Simulation summary

Crystal  Space group  System  Functional  Result  experiment
intermetallic MnFe2Co4Ni5  Pmmm, no. 47  at 4 gigapascals  PBE  density of states within about 0.4 eV of the Fermi level 1.009 states/eV per atom; spin polarisation near the Fermi level -11.78 %; largest spin moment on one atom 2.698 μB  -
Ba2S3 (barium sulfide)  I41md, no. 109  -  PBEsol  lattice constant a 5.884 Å; lattice constant c 15.91 Å; density 4.470 g/cm³; mean distance to the nearest neighbour 2.666 Å; shortest distance from S to its first shell of neighbours 2.098 Å; longest distance from S to its first shell of neighbours 3.217 Å  a = 6.112, c = 15.95 Å (experimental cell quoted from ICSD 70058), density = 4.13 g/cm³ (single crystal, X-ray density, X-ray diffraction)